Calculated properties

1. wurtzite LiF (P63mc): WC cell volume per atom 10.1 Å^3/atom; vs experimental value: LiF (Fm-3m): volume 8.17 Å³/atom (diffraction)
2. hexagonal hafnium diboride, under biaxial strain of +1.6% in the (0001) plane: PW91 density of electronic states g(E) within roughly 0.2 eV on either side of the Fermi level 0.110 states/eV per atom, ΔE vs. the undeformed cell 8.725 meV per atom, average of the two in-plane principal stresses (tension taken as positive) 8.954 GPa